Computed values

With PBE+U, we obtain for Co11TiEu [Imm2] a unit cell dimension a of 4.690 angstrom, a unit-cell parameter b of 8.421 angstrom and a cell length c of 8.365 angstrom. Calculations on W2Nb2Se7Te [Cm] with PBE+D3(BJ) yield a unit cell dimension a of 26.09 angstrom, a unit-cell parameter b of 3.382 angstrom, a cell length c of 5.854 angstrom, a volumetric mass density of 8.141 g cm⁻³, a mean NN distance of 2.563 angstrom and an angle between the a and c axes of the conventional cell of 102.9 deg. With GGA-PBEsol, we obtain for AuCo3 [Pm-3m] a unit cell dimension a of 3.647 angstrom, a volumetric mass density of 12.79 g cm⁻³, a mean NN distance of 2.579 angstrom, a shortest Co–X distance (X in the first shell) of 2.579 angstrom and a maximum distance from Co to its first-shell neighbors of 2.579 angstrom. With GGA-PBE, we obtain for ordered Ge0.125Si0.875 [P-4m2] (-1% biaxial strain in the (001) plane) a unit cell dimension a of 3.858 angstrom, a cell length c of 11.09 angstrom, a volumetric mass density of 2.709 g cm⁻³, a mean NN distance of 2.370 angstrom, a shortest Si–X distance (X in the first shell) of 2.363 angstrom and a maximum distance from Si to its first-shell neighbors of 2.404 angstrom. With r²SCAN, we obtain for CaB6 [Pm-3m] a unit cell dimension a of 4.140 angstrom, a volumetric mass density of 2.457 g cm⁻³, a mean NN distance of 1.868 angstrom, a shortest B–X distance (X in the first shell) of 1.672 angstrom and a maximum distance from B to its first-shell neighbors of 1.745 angstrom. As measured, it has a = 4.144 Å (CaB6 type) and a density of 2460 kg/m³, or 2.46 g/cm³ (CaB6 type). Calculations on cotunnite-type CaH2 with GGA-PBE yield a unit cell dimension a of 5.902 angstrom, a unit-cell parameter b of 3.571 angstrom, a cell length c of 6.766 angstrom, a volumetric mass density of 1.961 g cm⁻³, a mean NN distance of 2.291 angstrom and a shortest Ca–X distance (X in the first shell) of 2.243 angstrom. Experimentally, CaH2 (Pnma) has a = 5.995, b = 3.598, c = 6.806 Å (293 K, diffraction, on the paper's own axes) and a density of 1.9 g/cm³ (298 K). Calculations on Ti2SrBaO6 [P4/mmm] (+1.5% biaxial strain in the (001) plane) with GGA-PBEsol yield a unit cell dimension a of 5.660 angstrom, a cell length c of 3.901 angstrom, a volumetric mass density of 5.537 g cm⁻³, a mean NN distance of 2.140 angstrom, a shortest O–X distance (X in the first shell) of 1.951 angstrom and a maximum distance from O to its first-shell neighbors of 2.001 angstrom. With GGA-PBEsol, we obtain for Ru2Ni2CuAl5 [P2/m] (-2.4% uniaxial strain along [001]) a unit cell dimension a of 6.395 angstrom, a unit-cell parameter b of 3.051 angstrom, a cell length c of 6.387 angstrom, a volumetric mass density of 6.907 g cm⁻³, a mean NN distance of 2.494 angstrom and a shortest Al–X distance (X in the first shell) of 2.465 angstrom.